With PET-OMat-S (machine-learned potential), we obtain for orthorhombic Fe3Co2Pt intermetallic (Cmmm, #65) a lowest zone-centre optic mode frequency (negative when imaginary) of 98.24 cm-1.
With r2SCAN, we obtain for VHfTaS6 (P3m1) a net magnetic moment μ of 0.12 Bohr magnetons per atom.
With PBE, we obtain for tetragonal Ni2SeO (P4/mmm, #123) (P = 2.5 GPa) a theoretical energy band gap of 0.00 eV.
With PET-OMAD-S (machine-learned potential), we obtain for cubic scandium palladium antimonide (ScPdSb) (F-43m, #216) (in the ScNiSb lattice) an incompressibility of 185 GPa.
Calculations on Ca2TiZrO6 (P4/mmm) (on the lattice of Pb2TiZrO6) with PBEsol yield a theoretical lowest direct bandgap of 2.437 eV.
With PBEsol, we obtain for K3Re2OBr10 (I4/mmm) a largest local spin magnetic moment μ_spin of 1.099 μB.
Calculations on a sheet of CdI2 with LDA yield an electron affinity (EA) of 4.29 eV.
Calculations on Hf2ZrVO8 (Cmmm) (-3.6% biaxial strain in the (001) plane, other dimensions held) with r2SCAN yield a net magnetic moment μ of 0.08 Bohr magnetons per atom.
Calculations on monoclinic GeSiN2O (P2_1, #4) (-1% axial strain in the [010] direction) with PBEsol yield an a of 5.398 Å, a lattice constant b of 4.951 Å, a lattice parameter c of 5.412 Å, a mass per unit volume of 3.721 g/cm^3, a nearest-neighbor distance averaged over all atoms of 1.706 Å and a shortest O nearest-neighbour distance of 1.644 Å.
With MACE-MPA-0 (machine-learned potential), we obtain for trigonal scandium gold chromium oxide (ScAu2CrO4) (P-3m1, #164) a cell volume per atom of 13.4 Å3/atom.
Calculations on t-Te (+2% strain along [1-100], no Poisson relaxation) with r²SCAN+D4 yield an E(ε) − E(0) of 1.078 meV atom⁻¹ and a σ (uniaxial, tension positive) of 0.471 GPa.
Calculations on rhombohedral Ag3Cu2PdSn2 intermetallic (R3m, #160) with PBEsol yield a density of electronic states g(E) within roughly 0.2 eV on either side of the Fermi level of 0.294 states/eV per atom.
Calculations on Ag (Fm-3m) with PBE+SOC (remark: doubtful) yield a density of electronic states g(E) within roughly 0.2 eV on either side of the Fermi level of 0.257 states/eV per atom.
Calculations on Ta3TiSi8 (C222) (-2.4% uniaxial strain along [010]) with WC yield a cell volume per atom of 14.2 Å3/atom.
Calculations on defect chalcopyrite Ga2CdSe4 ((001) biaxial strain, ε = -1%) with SevenNet-l3i5 (machine-learned potential) yield an E(ε) − E(0) of 0.611 meV atom⁻¹ and a mean in-plane stress σ∥ (positive = tensile) of -0.363 GPa.
Calculations on trigonal strontium copper arsenide (SrCu2As2) (P-3m1, #164) ((0001) biaxial strain, ε = -2.4%) with PBEsol yield a density of electronic states g(E) within roughly 0.2 eV on either side of the Fermi level of 0.540 states/eV per atom, an E(ε) − E(0) of 5.886 meV atom⁻¹ and a mean in-plane stress σ∥ (positive = tensile) of -2.205 GPa.
With MACE-MPA-0 (machine-learned potential), we obtain for In3GaAl2N6 (Cm) (+2.4% biaxial strain in the (001) plane) a cell volume per atom of 13.7 Å3/atom.
Calculations on rock-salt ScS (Fm-3m) (+3% biaxial strain in the (111) plane) with PET-OMat-S (machine-learned potential) yield a cell volume per atom of 18.2 Å3/atom. As measured, unstrained ScS (Fm-3m) has a volume of 17.23 Å³/atom (diffraction).
With r²SCAN+rVV10, we obtain for hexagonal nickel niobium sulfide (NiNbS4) (P-6m2, #187) ((0001) biaxial strain, ε = +1.2%) a cell volume per atom of 18.7 Å3/atom.
Calculations on trigonal yttrium scandium gallium nitride (YScGaN3) (P3m1, #156) with r2SCAN yield a theoretical lowest direct bandgap of 2.208 eV.
Calculations on tetragonal lanthanum yttrium aluminum oxide (LaYAl2O6) (I-42m, #121) with r2SCAN (remark: doubtful) yield a direction-averaged hole mass mh (harmonic mean) of 1.114 m0.
With PET-OMat-S (machine-learned potential), we obtain for monoclinic sodium cobalt zirconium fluoride (NaCoZr2F11) (C2/m, #12) (-1% axial strain in the [010] direction) an E(ε) − E(0) of 0.561 meV atom⁻¹ and a σ (uniaxial, tension positive) of -1.240 GPa.
Calculations on aluminum antimonide (AlSb) (P = 3 GPa) with PBE0@PBE yield a theoretical lowest direct bandgap of 3.260 eV. When AlSb (F-43m) at ambient pressure is measured, the smallest direct gap is 2.22 eV (300 K, optical).
Calculations on monoclinic cesium silver chromium oxide (Cs2Ag2CrO4) (C2/m, #12) with PBE+U yield a largest local spin magnetic moment μ_spin of 2.980 μB.